r²SCAN gives Cu4 Mg1 S5 (space group I-4) a mass density of 3.990 g/cm^3, a mean nearest-neighbour distance of 2.256 Å, a lattice parameter a of 8.364 Å, a unit cell dimension c of 5.221 Å and a mean bond length between the Cu site and its 4 nearest neighbours of 2.245 Å.

GGA-PBEsol gives fct PtFe (remark: not the ground state; doubtful: the run may have ended in a false, metastable or unconverged electronic or spin state) a mass density of 15.54 g/cm^3, a mean nearest-neighbour distance of 2.649 Å, a lattice parameter a of 2.703 Å, a unit cell dimension c of 3.668 Å and a mean bond length between the Fe site and its 12 nearest neighbours of 2.667 Å. Experimentally, it has a = 2.722, c = 3.7 Å (diffraction). Experimentally, PtFe (tetraferroplatinum, P4/mmm) has a density of 15.07 g/cm³.

r2SCAN+D4 gives Cu1 Ga1 O4 Si1 (space group Cc) (+1% (001) biaxial strain, out-of-plane dimension fixed) (remark: doubtful) a harmonic average of the effective mass of holes over crystal directions of 5.140 m0.

rVV10 predicts that Se1 Sn1 Te1 Zn1 (space group Pm) has a V/N of 30 Å3/atom.

HSE03 gives Ge2 S5 Sb1 V1 (space group P3m1) (remark: doubtful: the step to a band edge, which was taken from another method's bands, may not hold here) a calculated E_g of 0.4 eV.

r2SCAN+rVV10 predicts that a two-dimensional structure of Ga1 In1 Se2 (remark: doubtful) has an ionization energy of 6.4 eV.

optB88-vdW predicts that Ba2 O6 Sn1 Zr1 (space group P4/mmm) has a m_e* of 0.30 m0.

LDA+SOC gives Ge1 Se4 Sn3 (space group Pm) (ε_biax = +1% in the (001) plane) a calculated direct band gap of 0.868 eV.